silver(I) telluride (space group Cmcm); OFR2; theoretical min. direct gap: 0.387 eV
KRhGeS4 (space group Imma); LDA; theoretical min. direct gap: 0.458 eV
KSe3 (space group C2); LDA; theoretical min. direct gap: 1.281 eV
ordered Cu2ZnSi0.5Ge0.5Se2Te2 (space group Amm2), same cell size and shape as Cu4Zn2SiGeS4Te4; HSE06; theoretical min. direct gap: 0.565 eV
nitrogen (space group R-3c), under 1 GPa; HSE06+D3; theoretical min. direct gap: 9.203 eV [lab value: N2 (Pa-3): optical gap 8.5 eV (film, 6 K, VUV absorption)]
ordered Ga0.125Al0.875P0.25As0.75 (space group Pm); HSE06; theoretical min. direct gap: 2.106 eV; hole effective mass (harmonic mean over directions): 0.268 m0
NbOBrI2 (space group C2/m), under 4 GPa; vdW-DF3-opt1; theoretical min. direct gap: 0.815 eV
In3Ga4P4As3 (space group R3m); HSE06 (remark: doubtful: the cell may not be fully relaxed); theoretical min. direct gap: 0.970 eV
GeSb2Te4 (space group R3m), +2.4% uniaxial strain along [11-20], other dimensions held; HSE06; theoretical min. direct gap: 0.400 eV
chalcopyrite silver aluminum disulfide, under 3 GPa; HSE06; theoretical min. direct gap: 3.308 eV [lab value: AgAlS2 (chalcopyrite, I-42d) at ambient pressure: band gap 3.13 eV]
ordered Cs1.5Na1.5Sb (space group P3m1); PBE0; theoretical min. direct gap: 1.222 eV
O1-NiO2 (space group P-3m1), -0.8% uniaxial strain along [1-100]; HSE06+D3; theoretical min. direct gap: 2.883 eV; energy relative to the unstrained structure: 0.785 meV/atom; applied uniaxial stress (σ > 0 for tension): -3.043 GPa
ordered Hf0.75Zr0.25O2 (space group Amm2), biaxial ε∥ = +3%, (001) plane; r²SCAN; theoretical min. direct gap: 4.465 eV
Zn3Ga3Si2TaO14 (space group P321), same cell size and shape as Zn3Al3Si2TaO14; PBE0; theoretical min. direct gap: 5.736 eV
Al5As4Sb (space group Imm2), +3.6% biaxial strain in the (001) plane, other dimensions held; r2SCAN50; theoretical min. direct gap: 3.733 eV
Hf3ZrS5Se3 (space group P3m1); LDA (remark: doubtful: the gap is so narrow that the bands may be crossed or inverted); theoretical min. direct gap: 0.887 eV